{"compound": "TaNbMoSi6", "space_group": "P2", "method": "r2SCAN", "ΔE_f [eV/atom]": -0.5}
{"compound": "InGa2AlBi2Sb2", "space_group": "R3m", "system": "(01-12) surface", "method": "r2SCAN", "specific surface energy [J m-2]": 0.5}
{"compound": "CuAg2Zn3", "space_group": "P-3m1", "method": "r2SCAN", "magnetic moment [μB per atom]": 0.0}
{"compound": "Sn3SbTe2", "space_group": "Immm", "method": "r2SCAN+rVV10", "mean atomic volume [Å³/atom]": 30}
{"compound": "HfSiO4", "space_group": "I41/amd", "system": "(310) surface", "method": "r2SCAN", "specific surface energy [J m-2]": 1.4}
{"compound": "Sc4Hf3O12", "space_group": "P-1", "method": "r2SCAN", "ε_∞": 4.47, "frequency of the softest optical mode at the Brillouin-zone center [cm-1]": 84, "highest optical phonon frequency for q → 0 including the nonanalytic term [cm-1]": 764, "average polar-mode frequency ⟨ω⟩ [cm-1]": 185, "lowest principal value of static ε_r": 22.7}
{"compound": "copper thiogallate", "space_group": "Pca2_1", "method": "r2SCAN", "bulk modulus B [GPa]": 85, "experiment": "CuGaS2 (chalcopyrite, I-42d): bulk modulus 96 GPa"}
{"compound": "Ag2PdO3", "space_group": "C2/m", "method": "HSE06", "calculated energy band gap [eV]": 1.2}
{"compound": "calcite-type vanadium(III) borate", "method": "r2SCAN+U", "magnetic moment [μB per atom]": 0.4, "experiment": "net moment 0.362 μB/atom (from static magnetisation)"}
{"compound": "ordered IrGa0.5Al0.5", "space_group": "Fm-3m", "method": "r2SCAN+rVV10", "shear modulus G [GPa]": 97, "Young's modulus E [GPa]": 260}
{"compound": "beryllium telluride", "space_group": "R3m", "method": "r2SCAN", "magnetic moment [μB per atom]": 0.0}
{"compound": "K2InGaSn4", "space_group": "Cc", "method": "r2SCAN", "calculated energy band gap [eV]": 0.7}